{"compound": "SnZnCs2Te3Se", "space_group": "Cm", "method": "HSE06 hybrid DFT", "volume [Å³ per atom]": 38.1}
{"compound": "CuPt3Ni2Co4", "space_group": "Cm", "method": "DFT (PBEsol)", "volume [Å³ per atom]": 12.1}
{"compound": "Mo5V4", "space_group": "I4/mmm", "method": "r²SCAN+SOC", "volume [Å³ per atom]": 14.5}
{"compound": "IrNi6Cu2Ag3", "space_group": "Immm", "method": "DFT (PBEsol)", "volume [Å³ per atom]": 12.4}
{"compound": "Ti2Co2Cu2GaAl", "space_group": "P-4m2", "method": "SOGGA", "volume [Å³ per atom]": 12.4}
{"compound": "Zn6SnO8", "space_group": "Fm-3m", "method": "r2SCAN meta-GGA", "volume [Å³ per atom]": 10.7}
{"compound": "NiCo2B", "space_group": "I-4", "method": "r2SCAN meta-GGA", "volume [Å³ per atom]": 9.1}
{"compound": "Ta2NiPtSi2", "space_group": "P-4m2", "method": "mBEEF", "volume [Å³ per atom]": 15.9}
{"compound": "ZnHgBe2Te4", "space_group": "P3m1", "method": "r2SCAN meta-GGA", "volume [Å³ per atom]": 27.1}
{"compound": "Co4Ru2WNb", "space_group": "P4mm", "method": "DFT (PBEsol)", "volume [Å³ per atom]": 12.3}
{"compound": "Ti3GaN", "space_group": "R-3m", "method": "DFT (PBEsol)", "volume [Å³ per atom]": 13.4}
{"compound": "Ag", "space_group": "Cmcm", "method": "DFT (PBEsol)", "volume [Å³ per atom]": 16.7, "measured": "Ag (Fm-3m): volume = 16.87 Å³/atom (diffraction)"}
{"compound": "Ga2La5", "space_group": "C2/c", "method": "DFT (PBEsol)", "volume [Å³ per atom]": 28.9}
{"compound": "ZrHfPbBaO6", "space_group": "F-43m", "method": "HSE06 hybrid DFT", "volume [Å³ per atom]": 14.4}
{"compound": "Al3LaS6", "space_group": "R3", "method": "DFT (PBEsol)", "volume [Å³ per atom]": 19.0}
{"compound": "AlMo2Ti3", "space_group": "P4/mmm", "method": "PET-OMat-S (machine-learned potential)", "volume [Å³ per atom]": 16.1}
{"compound": "RuOsMg2O8", "space_group": "P2", "method": "DFT (PBEsol)", "volume [Å³ per atom]": 10.8}
{"compound": "LiAlTe2", "space_group": "I-42d", "method": "DFT (PBEsol)", "volume [Å³ per atom]": 29.5}
{"compound": "LaLiNaKI6", "space_group": "R3", "method": "r2SCAN meta-GGA", "volume [Å³ per atom]": 41.7}
{"compound": "Cu4Zn2Si2Te7Se", "space_group": "P1", "method": "DFT (PBEsol)", "volume [Å³ per atom]": 25.4}
{"compound": "Y2ScInN", "space_group": "P4/mmm", "method": "r2SCAN meta-GGA", "volume [Å³ per atom]": 20.8}
{"compound": "PdCuCo6", "space_group": "Pmm2", "method": "DFT (PBEsol)", "volume [Å³ per atom]": 11.1}
{"compound": "TaCaN2", "space_group": "R-3m", "method": "PET-MAD-S 1.6 (machine-learned potential)", "volume [Å³ per atom]": 12.1}
{"compound": "Ga2Nb2Ti", "space_group": "P4/mbm", "method": "r2SCAN meta-GGA", "volume [Å³ per atom]": 16.6}